compound  symmetry  lab value  theory  result
Hf2TiO6 (3 1 1) surface  Pbcn  -  r2SCAN  surface energy 1.31 J/m²
Mg3Nb2O8  C2/m  -  r2SCAN  volume 13.1 Å³ per atom
orthorhombic PbHfO3  Pbam  static permittivity = 120 (powder, dielectric measurement at room temperature)  HSE06  static permittivity 100.5
NaCuZrSe3  Cmcm  -  r2SCAN  net moment 0.00 μB per atom